formula	space group	case	functional	ΔH_f [eV atom⁻¹]	experiment
Ta3Si2N6	P-3m1	-	r²SCAN+rVV10	-1.23	-
Mg2Rh	P4/mmm	-	r²SCAN	-0.35	-
CsAuSe2	C2/c	-	r²SCAN+rVV10	-0.64	-
Lu5BCF	P-3m1	-	r²SCAN	-1.02	-
Ba(N3)F	P6_3/mmc	-	PBEsol	-1.32	-
Re3Tc	P6_3/mmc	-	LDA	0.00	-
RbAg3Se2	C2/m	-	r²SCAN+rVV10	-0.51	-
CuAl2SiP3Se	Pmn21	-	r²SCAN	-0.53	-
ordered K0.5Na0.5NbO3	R3	-	PBEsol	-2.57	-
ScTc	Pm-3m	-	r²SCAN	-0.02	-
GaAl3O6	Pna21	no spin	r²SCAN	-2.96	-
rubidium fluoroborate	F-43m	-	r²SCAN	-3.22	RbBF4 (Pnma): formation enthalpy -1880 kJ/mol (298.15 K, National Bureau of Standards critical evaluation of thermochemical measurements)
KTaB2O6	Pna21	-	r²SCAN+rVV10	-2.80	-
B2SO6	I-42d	-	r²SCAN+rVV10	-1.97	-
Li2SnSe3	Cc	-	r²SCAN+rVV10	-0.95	-
Cs2(N3)Cl	I4/mmm	-	r²SCAN	-0.85	-
Li5Mn2O2F5	I4/mmm	-	r²SCAN+U	-2.79	-
Ta2Si2N5	P-6m2	-	r²SCAN+rVV10	-1.26	-
CuReO4	P3121	-	r²SCAN	-1.41	-
CeCl2F2	I4/mmm	-	r²SCAN+rVV10	-3.04	-
LiMg2Ni2Sb2	R3m	-	PBEsol	-0.43	-
strontium fluoride chloride	P-62m	-	r²SCAN	-3.49	-
SrAc2Te3	Immm	-	r²SCAN+rVV10	-1.84	-
Pd5Al3	Pbam	-	r²SCAN	-0.85	-
MgAg2Sn	Fm-3m	-	r²SCAN	-0.03	-
half-Heusler LuAuSn	-	-	r²SCAN	-0.88	-
NbTeI	Cm	-	r²SCAN+rVV10	-0.58	-
Nb8Pd	Fmmm	-	r²SCAN+rVV10	-0.07	-
Sb2AsS2	C2/m	-	r²SCAN+rVV10	-0.22	-
MgP2O6	C2/c	-	r²SCAN	-2.60	-
NaAuPb	Imm2	-	r²SCAN	-0.30	-
silver hexachloroplatinate(IV)	P-31m	-	r²SCAN+rVV10	-0.68	Ag2PtCl6 (Fm-3m): formation enthalpy -527 kJ/mol (single crystal, 298 K)